DFT results

## ThCr2Si2-type SrPd2Sb2, -0.75% biaxial strain in the (001) plane
DFT (PBE) results
cell volume per atom: 24.5 Å³/atom

## K2SiO3 (Cmc2_1, No. 36)
DFT (PBEsol) results
cell volume per atom: 16.7 Å³/atom
measured: K2SiO3 (P21/c): volume = 16.80 Å³/atom (diffraction)

## Hf2Si3C5 (P3m1)
PET-OMat-S (machine-learned potential) results
cell volume per atom: 12.7 Å³/atom

## Pb2HfTiO6 (P4/mmm), started as P4/mmm
DFT (PBEsol) results
cell volume per atom: 12.9 Å³/atom

## AgZn (P4/mmm, No. 123)
TPSS results
cell volume per atom: 15.3 Å³/atom
measured: AgZn (Pm-3m): volume = 15.72 Å³/atom (diffraction)

## PbSi (I-4m2, No. 119)
DFT (PBE) results
cell volume per atom: 24.7 Å³/atom

## cubic HgF2, at 2.5 GPa
SevenNet-l3i5+D3(BJ) (machine-learned potential) results
cell volume per atom: 14.3 Å³/atom
measured: HgF2 (Fm-3m) at ambient pressure: volume = 14.17 Å³/atom (diffraction)

## Pb2SnTiSe6 (Pmm2, No. 25)
SevenNet-0 (machine-learned potential) results
cell volume per atom: 30.1 Å³/atom

## Sr3MgPtO6 (R-3c, No. 167), -1.6% uniaxial strain along [1-100]
PET-OMat-S (machine-learned potential) results
cell volume per atom: 13.8 Å³/atom
measured: unstrained Sr3MgPtO6 (R-3c): volume = 13.56 Å³/atom (293 K, diffraction)

## vacancy-ordered double perovskite K2TiCl6 (Fm-3m, No. 225)
PET-OMAD-S (machine-learned potential) results
cell volume per atom: 25.6 Å³/atom
measured: volume = 26.08 Å³/atom (diffraction)

## B2 YRh (Pm-3m), -0.75% uniaxial strain along [001]
DFT-LDA results
cell volume per atom: 18.9 Å³/atom
measured: unstrained YRh (Pm-3m): volume = 19.77 Å³/atom (diffraction)

## Cu3Au-type VPt3, -1% biaxial strain in the (111) plane
MEAM (force field) results
cell volume per atom: 14.3 Å³/atom
measured: unstrained VPt3 (Pm-3m): volume = 14.49 Å³/atom (diffraction)

## Mg2YNi9 (R-3m, No. 166)
DFT (PBE) results
cell volume per atom: 13.3 Å³/atom

## PdNi7Ge4Si4 (Pm), +1.5% biaxial strain in the (001) plane
DFT (PBE) results
cell volume per atom: 13.5 Å³/atom

## ThFe4Al8 (I4/mmm), -0.75% uniaxial strain along [110]
DFT (PBEsol) results
cell volume per atom: 14.5 Å³/atom

## Cd2ZnTe3 (I-4m2, No. 119)
PW91 results
cell volume per atom: 34.6 Å³/atom